{"compound": "Tl2ClBr", "space_group": "Fd-3m", "method": "HSE06@PBE", "theoretical energy band gap [eV]": 2.61}
{"compound": "Sn3Si7", "space_group": "I-4m2", "method": "PET-OMAD-S (machine-learned potential)", "cell volume per atom [A^3/atom]": 23.8}
{"compound": "ZrAg", "space_group": "P4/nmm", "system": "cell parameters taken from TiAg", "method": "MACE-MPA-0 (machine-learned potential)", "lowest optical phonon frequency at Γ (imaginary shown as negative) [cm⁻¹]": 114.0}
{"compound": "InGa2Sb3", "space_group": "P63mc", "method": "LDA", "Voigt–Reuss–Hill shear modulus [GPa]": 26.94, "E_VRH [GPa]": 68.76, "stiffness matrix element C11 [GPa]": 88.29, "stiffness matrix element C12 [GPa]": 35.36, "stiffness matrix element C13 [GPa]": 26.16, "stiffness matrix element C33 [GPa]": 108.9}
{"compound": "Ba2ZrSnO6", "space_group": "P4/mmm", "experimental value": "BaZr0.5Sn0.5O3 (alloy, Pm-3m): band gap = 4.2 eV (UV-vis diffuse reflectance at room temperature)", "method": "PBE", "theoretical energy band gap [eV]": 2.38}
{"compound": "GeSi2", "space_group": "Cm", "system": "(001) biaxial strain, ε = -0.75%", "method": "HSE06@PBE", "theoretical smallest valence-to-conduction band gap at the same k-point [eV]": 1.207}
{"compound": "GeSi3O8", "space_group": "Cmmm", "system": "(001) biaxial strain, ε_∥ = +3%, ε_⊥ = 0", "method": "PBEsol", "remark": "doubtful", "strain energy per atom [meV/atom]": 22.02}
{"compound": "NaCuO", "space_group": "I4/mmm", "experimental value": "volume = 15.27 Å³/atom (diffraction)", "method": "MACE-MPA-0+D3(BJ) (machine-learned potential)", "cell volume per atom [A^3/atom]": 14.9}
{"compound": "MgCdSe2", "space_group": "P3m1", "method": "PBEsol", "remark": "doubtful", "static dielectric constant κ": 8.8}
{"compound": "Zr3Mo2VN6", "space_group": "P3m1", "method": "r2SCAN", "remark": "doubtful: it includes the strain energy of another functional's geometry", "heat of formation [eV/atom]": -1.03}
{"compound": "WIrO6", "space_group": "P4/mmm", "system": "-1.2% strain applied along the [001] axis", "method": "PBEsol", "cell volume per atom [A^3/atom]": 13.3}
{"compound": "CsCl-type CoGa", "system": "(110) biaxial strain, ε_∥ = +3%, ε_⊥ = 0", "method": "SevenNet-0 (machine-learned potential)", "lowest optical phonon frequency at Γ (imaginary shown as negative) [cm⁻¹]": 137.5}
{"compound": "Mg3Al2O6", "space_group": "R3m", "system": "(0001) biaxial strain, ε = +1.6%", "method": "PBEsol", "lattice strain Δd/d_0 of the (0001) planes [%]": -1.116}
{"compound": "NbMo", "space_group": "R-3m", "method": "LAK", "remark": "doubtful: it includes the strain energy of another functional's geometry", "heat of formation [eV/atom]": 0.36}
{"compound": "GeSi3", "space_group": "P-3m1", "method": "SCAN", "cell volume per atom [A^3/atom]": 20.6}
{"compound": "SbO2", "space_group": "P42/mnm", "method": "TPSS", "electronic density of states near the Fermi level (within about 0.2 eV) [states/eV per atom]": 0.312}
{"compound": "GaCl3", "system": "two-dimensional crystal, cell parameters taken from ScCl3", "method": "PBEsol", "theoretical smallest valence-to-conduction band gap at the same k-point [eV]": 3.695}
{"compound": "Cs4BaBr6", "space_group": "R-3c", "system": "uniaxial ε_[11-20] = +3.6%, ε_⊥ = 0", "method": "PBEsol", "electron effective mass m* [mₑ]": 0.35}
{"compound": "Zr2TiS3Se3", "space_group": "P3m1", "method": "PBE0", "remark": "doubtful: the step to a band edge, which was taken from another method's bands, may not hold here", "theoretical smallest valence-to-conduction band gap at the same k-point [eV]": 1.602}
{"compound": "GdRh3B", "space_group": "Pm-3m", "system": "sheared by +3% between the [110] and [001] axes", "experimental value": "unstrained GdRh3B (cubic perovskite, Pm-3m): saturation moment per atom = 1.384 μB (powder, in a saturating field, SQUID magnetometry)", "method": "LDA", "magnetic moment [μ_B/atom]": 1.38}
{"compound": "BaPbLaPO6", "space_group": "F-43m", "system": "+3% biaxial strain in the (001) plane", "method": "PBEsol", "strain energy per atom [meV/atom]": 20.18, "average in-plane stress (σ_xx + σ_yy)/2 (tensile > 0) [GPa]": 7.805}
{"compound": "CoNiGeSi", "space_group": "P21", "system": "+3.6% uniaxial strain along [010]", "method": "TPSS", "cell volume per atom [A^3/atom]": 11.6}
{"compound": "Zr4Co2In5", "space_group": "P2/m", "method": "PBE", "theoretical E_g sampled on the k-grid (possibly larger than the full-zone gap, set to 0 when less than 0.1 eV) [eV]": 0.00}
{"compound": "Ta2Nb5C7", "space_group": "C2/m", "system": "C2/m order with 38% unlike pairs", "method": "PBEsol", "heat of formation [eV/atom]": -0.65}
{"compound": "InAl2P3", "space_group": "R3", "method": "HSE06@PBE", "theoretical energy band gap [eV]": 2.42}
{"compound": "BiMn2SbO6", "space_group": "R3", "system": "spins alternating (0001) planes", "method": "PBE", "magnetic moment [μ_B/atom]": 0.20}
{"compound": "HfZrC2", "space_group": "R-3m", "system": "(0001) biaxial strain, ε = -1%", "method": "PBEsol", "cell length a [Å]": 3.247, "unit-cell parameter c [Å]": 16.16, "D_calc [g/cm3]": 9.920, "mean NN distance [Å]": 2.303, "minimum distance from C to its nearest neighbors [Å]": 2.297, "distance from carbon to the furthest atom in its first coordination sphere [Å]": 2.319}
{"compound": "TaRhCo2", "space_group": "P4/mmm", "method": "LDA", "cell volume per atom [A^3/atom]": 12.2}
{"compound": "CaMgFeH6", "space_group": "F-43m", "system": "+0.75% biaxial strain in the (110) plane", "method": "HSEsol", "theoretical smallest valence-to-conduction band gap at the same k-point [eV]": 3.907}
{"compound": "BaSrTi2O6", "space_group": "P4mm", "method": "WC", "remark": "doubtful: it includes the strain energy of another functional's geometry", "heat of formation [eV/atom]": -3.46}
{"compound": "AlInN2", "space_group": "P-4m2", "method": "PBE", "D_calc [g/cm3]": 5.365, "mean NN distance [Å]": 1.993, "cell length a [Å]": 3.324, "unit-cell parameter c [Å]": 4.758, "average distance from the In site to its 4 nearest neighbors [Å]": 2.164}
{"compound": "Ag2ClBr", "space_group": "Imma", "system": "+3.6% biaxial strain in the (001) plane", "method": "HSE06@PBE", "theoretical smallest valence-to-conduction band gap at the same k-point [eV]": 1.893}